Computed values

HSE06 gives a (110) film of In2 Mg1 Sc3 (around 8 angstroms thick, outermost indium swapped out for thallium) a computed bandgap energy of 0.0 eV.
r²SCAN gives Fe1 Ni6 (#148) a computed bandgap energy of 0.0 eV.
PBEsol+DMFT predicts that the (110) surface of CoNi3 (P4/mmm) (3.5 Å film) has a computed bandgap energy of 0.0 eV.
HSE06 gives a (010) slab of Al2 As1 Ga1 Sb2 (#8) (slab thickness = 4.2 Å) a computed bandgap energy of 2.1 eV.
HISS gives a (100) slab of Ag2 Se1 Te2 (#12) (slab thickness = 13.8 Å) a computed bandgap energy of 0.0 eV.
r2SCAN+rVV10 predicts that Co2 In1 Pb1 Sn2 (#65) has a computed bandgap energy of 0.0 eV.
HSE06 predicts that the (11-20) surface of Mn2Fe5Co (P-6m2) (3.7 Å film) has a computed bandgap energy of 0.0 eV.
TPSS predicts that potassium tetrabromoplatinate(II) (K₂PtBr₄) (#123) has a computed bandgap energy of 1.7 eV.
HSE06 predicts that a (010) slab of Pd2 Si1 Yb1 (#62) (slab thickness = 6.9 Å) has a computed bandgap energy of 0.0 eV.
PBEsol predicts that the (100) surface of Ru2CuO6 (P42/mnm) (6.7 Å film) has a computed bandgap energy of 0.0 eV.
HISS predicts that a (110) slab of La1 Zn4 (#63) (slab thickness = 5.3 Å) has a computed bandgap energy of 0.0 eV.
rVV10 gives a sheet of SnHgSe2 (R3m) (3 layers) a computed bandgap energy of 0.0 eV.
r²SCAN gives a (11-20) slab of As3 Cd2 K1 Mg2 (#166) (slab thickness = 11.0 Å) a computed bandgap energy of 1.0 eV.
When Ga0.5In0.5As (alloy, F-43m) is measured, the band gap is 0.72 eV (polycrystal, 300 K, direct, n = 5e16 to 2.5e18 cm-3, photoconductivity). r²SCAN predicts that a (11-20) slab of As2 Ga1 In1 (#166) (slab thickness = 9.6 Å) has a computed bandgap energy of 0.0 eV.
LDA predicts that Cl1 Hg1 I3 In2 Pb1 (#8) has a computed bandgap energy of 1.0 eV.
In experiments on PbO (P4/nmm), the band gap is 1.94 eV (an indirect gap, at 300 K, by optical absorption, on a single crystal). HSE06 predicts that a (001) slab of lead(II) oxide (PbO) (#19) (slab thickness = 13.0 Å) has a computed bandgap energy of 2.7 eV.
optB88-vdW predicts that the (010) surface of W2Si3Ge (Amm2) (9.1 Å film) has a computed bandgap energy of 0.0 eV.
CAM-B3LYP gives Al8 As8 Ga1 In1 Sb2 (#6) a computed bandgap energy of 3.8 eV.
PBEsol gives Ca4 Mg5 Sc1 (#123) a computed bandgap energy of 0.0 eV.
PBEsol+DMFT gives Nb1 S8 Ta3 (#166) a computed bandgap energy of 0.0 eV.
r²SCAN gives Ag1 Cu1 Ru6 Ti8 (#42) a computed bandgap energy of 0.0 eV.
When bulk Pd0.5Co0.5 (alloy) is measured, the band gap is 0 eV (metallic, no gap). PBEsol+DMFT predicts that a (0001) slab of Co1 Pd1 (#166) (slab thickness = 8.4 Å) has a computed bandgap energy of 0.0 eV.
LDA gives a (110) slab of Co1 Rh2 Ru1 (#123) (slab thickness = 7.5 Å) a computed bandgap energy of 0.0 eV.
HSE06 gives Ba1 Ca1 Pt1 (#129) a computed bandgap energy of 0.0 eV.
HISS gives Hf1 O8 Ti2 V1 (#71) a computed bandgap energy of 3.4 eV.
HSE06 predicts that the (100) surface of ScAl2Si (I-4m2) (7.7 Å film) has a computed bandgap energy of 0.0 eV.
In experiments on bulk ZnTe (F-43m), the band gap is 2.39 eV (2 K). HISS predicts that a (11-20) slab of zinc telluride (ZnTe) (#181) (slab thickness = 11.4 Å) has a computed bandgap energy of 1.4 eV.
rev-vdW-DF2 gives C2 N2 Ni1 S1 Se1 (#8) a computed bandgap energy of 0.2 eV.
r²SCAN gives a (110) slab of Hg1 O2 Zn1 (#122) (slab thickness = 5.3 Å) a computed bandgap energy of 1.8 eV.
In experiments on Si0.5Ge0.5 (alloy, amorphous), the optical gap is 1.43 eV (film, hydrogenated a-Si,Ge:H, about 50 at.% Ge, magnetron sputtered, Tauc plot). HSE06 predicts that Ge1 Si1 (#91) has a computed bandgap energy of 1.0 eV.
HSEsol predicts that a (10-10) slab of Al2 Ga1 P3 (#157) (slab thickness = 5.8 Å) has a computed bandgap energy of 1.9 eV.
HSEsol+SOC gives Mo1 Rh1 Ta1 Ti1 (#216) a computed bandgap energy of 0.0 eV.